crystal, space group, case, functional, remark, result, measured
B19 TiPt, -, -, TPSS, doubtful: it includes the strain energy of another functional's geometry, E_f -0.91 eV/atom, -
calcium carbide-I, -, -, DFT (PBE), -, volume per atom 16.1 Å³/atom, CaC2 (P-1): volume 16.32 Å³/atom (diffraction)
tantalum arsenide, #109, -, PET-OMAD-S (machine-learned potential), without LO-TO splitting, maximum zone-center phonon frequency (no LO-TO splitting) 263 cm^-1, "highest zone-centre phonon 260.9 cm⁻¹ (non-centrosymmetric body-centred tetragonal, single crystal, 300 K, polarized Raman scattering)"
indium nitride, -, under 15 GPa, DFT (PBEsol), -, second-order elastic constant C44 41.59 GPa; Poisson's ratio (Voigt–Reuss–Hill average) 0.395; longitudinal sound velocity v_l (polycrystalline) 5.870 km/s; shear sound speed (polycrystalline) 2.448 km/s; Debye temperature derived from elastic moduli 341.5 K, "InN (P63mc): C44 55 GPa (film, grazing-incidence inelastic x-ray scattering); InN (wurtzite, P63mc) at ambient pressure: Debye temperature 660 K (calorimetric, calorimetry)"
ruthenium dioxide, #136, -0.5% uniaxial strain parallel to [001], DFT-LDA, -, D(E) averaged from about 0.2 eV below to about 0.2 eV above E_F 0.570 states/eV per atom; E_strained − E_unstrained 0.369 meV per atom; stress along the uniaxial loading direction (positive for tension) -2.165 GPa, -
tantalum trialuminide, #139, fixed HfAl3 cell, DFT (PBE), -, D(E) averaged from about 0.2 eV below to about 0.2 eV above E_F 0.201 states/eV per atom; average Fermi velocity 3.532 10⁵ m/s, -
CsCl-type InPd, -, -, DFT (PBEsol), -, volume per atom 17.1 Å³/atom, -
copper dialuminide, #164, fixed NiAl2 cell, DFT (PBEsol), doubtful, average Fermi velocity 10.30 10⁵ m/s, -
PtK2, #225, -, hybrid DFT (HSE06), -, calculated bandgap energy 2.26 eV, -
AgAl, P3m1, -, DFT (PBEsol), -, bulk resistivity at room temperature 9.0 μΩ-cm, -
HfRuPdSi2, #119, -, DFT (r2SCAN), -, second-order elastic constant C33 352.5 GPa; second-order elastic constant C44 77.11 GPa; directionally averaged bare plasma frequency 4.971 eV; intraband plasma frequency ω_p (E ∥ ab) 4.261 eV; unscreened plasma frequency along c 6.149 eV; direction-averaged resistivity scaling figure of merit (ρ_0λ) 12.93 10⁻¹⁶ Ω m², -
Ga2AsN, P-4m2, -, DFT (PBEsol), -, second-order elastic constant C44 69.01 GPa; Poisson's ratio (Voigt–Reuss–Hill average) 0.297; empirical-model Hv 7.444 GPa; longitudinal sound velocity v_l (polycrystalline) 5.434 km/s; shear sound speed (polycrystalline) 2.921 km/s; Debye temperature derived from elastic moduli 382.1 K, -
GaScAl2N4, R-3m, -, PET-OMAD-S (machine-learned potential), -, volume per atom 9.3 Å³/atom, -
zirconium monosulfide, #129, shear strain of +6.75% between the [100] and [001] directions, DFT (PBEsol), -, calculated bandgap energy 0.00 eV, "unstrained ZrS (NaCl type, Fm-3m): band gap 0 eV (a metal, no gap)"
HfTiWC2, #160, -, MACE-MPA-0 (machine-learned potential), -, E_f -0.58 eV/atom, -
AgPb3, #221, -, DFT (PBEsol), -, shear sound speed (polycrystalline) 1.004 km/s; Debye temperature derived from elastic moduli 113.5 K, -
YSc2GaN4, Cmmm, -, DFT (PBEsol), -, hole conductivity effective mass (directional harmonic mean) 0.340 m₀; VRH shear modulus G 112.8 GPa; aggregate Young's modulus Y (VRH) 283.6 GPa; Poisson's ratio (Voigt–Reuss–Hill average) 0.258; longitudinal sound velocity v_l (polycrystalline) 7.949 km/s, -
HfTi3N4, #123, -, GFN1-xTB (tight binding), -, volume per atom 9.4 Å³/atom, -
YGaN2, #156, -2.25% biaxial (11-20) strain at constant perpendicular cell length, mBJ, doubtful, hole conductivity effective mass (directional harmonic mean) 2.425 m₀, -
rock-salt CaTe, Fm-3m, at 8 GPa, DFT (PBEsol), -, volume per atom 27.0 Å³/atom, CaTe (Fm-3m) at ambient pressure: volume 31.93 Å³/atom (diffraction)
Li2CAs2, I4/mmm, -, WC, without LO-TO splitting, maximum zone-center phonon frequency (no LO-TO splitting) 1006 cm^-1, -
B1 lanthanum monosulfide, -, under biaxial strain of -1.6% in the (001) plane, DFT (PBE), -, (ρλ)_ab 10.82 10⁻¹⁶ Ω m²; out-of-plane (c-axis) ρλ product 11.59 10⁻¹⁶ Ω m²; E_strained − E_unstrained 9.525 meV per atom; direction-averaged in-plane stress σ_ip (positive for tension) -3.803 GPa, -
TiNb2Ru3, P4/mmm, -, PET-OMAD-S (machine-learned potential), -, E_f -0.37 eV/atom, -
α-diplatinum silicide, -, -, DFT-LDA, -, D(E) averaged from about 0.2 eV below to about 0.2 eV above E_F 0.245 states/eV per atom; average Fermi velocity 10.61 10⁵ m/s, -
A15 V3Ir, #223, -, DFT (PBEsol), -, lattice parameter along the a axis 4.729 angstrom; mass density 10.83 g/cm3; mean nearest-neighbor separation 2.434 angstrom, a = 4.785 Å (Cr3Si type)
Cu4Br3Cl, P-43m, -, DFT (r2SCAN), doubtful: it includes the strain energy of another functional's geometry, enthalpy of mixing ΔH_mix from the F-43m end members CuBr and CuCl 2.464 meV per atom, -
Hf2Au, #139, under biaxial strain of +0.8% in the (001) plane, DFT (PBEsol), -, volume per atom 19.9 Å³/atom, unstrained Hf2Au (I4/mmm): volume 20.19 Å³/atom (diffraction)
ScAlN2, P4/mmm, +3.6% uniaxial strain along [110], DFT (PBEsol), -, Poisson's ratio (Voigt–Reuss–Hill average) 0.181; longitudinal sound velocity v_l (polycrystalline) 10.23 km/s; shear sound speed (polycrystalline) 6.380 km/s; Debye temperature derived from elastic moduli 967.6 K, -
Zn2STe, #156, under 2 GPa, WC, doubtful: the gap is so narrow that the bands may be inverted, conduction-band effective mass 0.13 m₀, -
cesium auride, #221, -, DFT (PBEsol), -, incompressibility 15 GPa, -
delta′-NbN, P63/mmc, +1% biaxial strain in the (0001) plane, DFT (PBE), -, D(E) averaged from about 0.2 eV below to about 0.2 eV above E_F 0.218 states/eV per atom; average Fermi velocity 4.572 10⁵ m/s; E_strained − E_unstrained 4.394 meV per atom; direction-averaged in-plane stress σ_ip (positive for tension) 6.810 GPa, -
MgZnSe2, R-3m, +2% biaxial strain in the (0001) plane, DFT (PBE), -, calculated minimum vertical band gap 0.486 eV, -